Calculated properties

tetragonal Ba2RuO3(BO3) [P4bm], pH: 13
functional: a Pourbaix diagram (r2SCAN, with tabulated energies of ions and oxides)
aqueous decomposition free energy ΔG_pbx at 1.5 V and pH 13: 0.17 eV/atom
dissolved plus gaseous atom fraction on an O- and H-free basis (pH = 13, E = 1.5 V): 100 %
volume ratio of oxygen-containing solid products to the parent phase at pH 13 and 1.5 V: 0.0